DFT results

Crystal & Symmetry & Case & Theory & Remark & Maximum zone-center phonon frequency (no LO-TO splitting) [cm^-1] & expt. \\
\hline
InGaP$_2$ & P3m1 & -1.2% biaxial strain parallel to (0001) & PET-MAD-S 1.6 (machine-learned potential) & without LO-TO splitting & 358 & unstrained InGaP2 (alloy, F-43m): highest zone-centre phonon = 372 cm⁻¹ (infrared transmission) \\
Sn$_2$GeSi$_3$N$_8$ & C2 & - & PET-OMat-S (machine-learned potential) & without LO-TO splitting & 874 & - \\
B2 CsBr & - & +2.4% biaxial strain parallel to (110) & PBE & without LO-TO splitting & 58 & unstrained CsBr (Pm-3m): highest zone-centre phonon = 76.39 cm⁻¹ (measured phonon dispersion) \\
Ba2SnTiO6 & Pmm2 & on the lattice of Pb2SnTiO6 & PBE & without LO-TO splitting & 724 & - \\